1. AlNi₂Ta (space group Fm-3m): PET-MAD-S 1.6 (machine-learned potential) (remark: without LO-TO splitting) highest zone-center phonon frequency 290 cm⁻¹
2. Al₃Ir (space group P2/c): DFT (LDA) density of states within about 0.2 eV of the Fermi level 0.290 states/eV per atom
3. Ag₃RbSeTe (space group P3m1): DFT-PBEsol elastic Debye temperature 128.0 K
4. SZn (space group P3m1), -1% equibiaxial strain in (10-10): DD-r2SCANH calculated smallest direct gap 3.942 eV [measured: unstrained SZn (zincblende, F-43m): band gap = 3.85 eV (19 K, measured value quoted from literature)]
5. BaGeSiZn₂ (space group Imm2): DFT-PBEsol density of states within about 0.2 eV of the Fermi level 0.254 states/eV per atom, shear modulus (Hill average) 37.54 GPa, Young's modulus (Hill average) 93.69 GPa, Drude plasma energy (mean over directions) 3.768 eV, resistivity times mean free path, ρλ (mean over directions) 24.83 10⁻¹⁶ Ω m², Poisson's ratio (Hill average) 0.248
6. B₃CFe₈ (space group P422): SCAN calculated band gap 0.0 eV
7. BaCa3S4 (space group P4/mmm): DFT (LDA) elastic Debye temperature 379.9 K
8. CaKO₄RbSn (space group P2/m), +1.5% equibiaxial strain in (001): DFT-HSE06 calculated smallest direct gap 3.669 eV
9. Ba2GaNbO6 (space group Fm-3m): PET-OMAD-S (machine-learned potential) bulk modulus 158 GPa
10. RbAgBr2 (space group P4/nmm): mBEEF hole mass (harmonic mean over directions) 1.140 m_e
11. LiCdPSe4 (space group I-4): optB88-vdW lowest optical phonon at the zone centre (negative if imaginary) 41.07 cm⁻¹
12. Co₂Ir₃Ti₃ (space group P-62m), -2.4% [0001] uniaxial strain: HISS density of states within about 0.2 eV of the Fermi level 0.660 states/eV per atom, energy relative to the unstrained cell 8.537 meV/atom, uniaxial stress, positive in tension -8.825 GPa
13. MgHgTeSe (space group Pmm2): DFT-HSE06 volume 31 Å³ per atom
14. B₂CdO₆Si (space group R-3): DFT-HSE06 lowest optical phonon at the zone centre (negative if imaginary) 145.7 cm⁻¹
15. SSe₃Zn₄ (space group P-43m): DFT-PBEsol volume 22 Å³ per atom
16. AgScSiSe4 (space group I-4): DFT-PBEsol volume 25 Å³ per atom
17. CHf₂NNb₂ (space group Cmmm): DFT-r2SCAN density 10.62 g/cm³, mean distance to the nearest neighbour 2.171 Å, lattice constant a 7.225 Å, lattice constant b 7.607 Å, lattice constant c 3.238 Å, mean distance from the Nb site to its 3 nearest neighbours 2.172 Å
18. MnSnSr (space group P4/nmm), in the unit cell of BaMnSn: r2SCAN+rVV10 highest zone-centre vibration of the computed cell 175.6 cm⁻¹, largest spin moment on one atom 4.426 μB
19. Co₂Ge₂HfZn (space group P-3m1): MACE-MPA-0 (machine-learned potential) (remark: without LO-TO splitting) highest zone-center phonon frequency 244 cm⁻¹
20. Cd₂HgMgTe₄ (space group P2/m): DFT-r2SCAN calculated band gap 0.0 eV
21. AsLu₂O₈V (space group I-4m2): DFT-PBEsol elastic constant C44 56.90 GPa, highest zone-centre vibration of the computed cell 899.8 cm⁻¹, Poisson's ratio (Hill average) 0.322, longitudinal speed of sound in a polycrystal 5.844 km/s, transverse speed of sound in a polycrystal 2.994 km/s, elastic Debye temperature 428.1 K
22. Nb₈NiRu₃ (space group C2/m): DFT-HSE06 volume 16 Å³ per atom
23. Al₃Ti₂Zn (space group P6₃/mmc), in the unit cell of Sc₂ZnAl₃: WC calculated band gap 0.0 eV
24. Br₆Cs₂Ti (space group Fm-3m): DFT-r2SCAN calculated band gap 1.9 eV [measured: optical gap = 1.81 eV (vacancy-ordered double perovskite, cubic, powder, optical absorption)]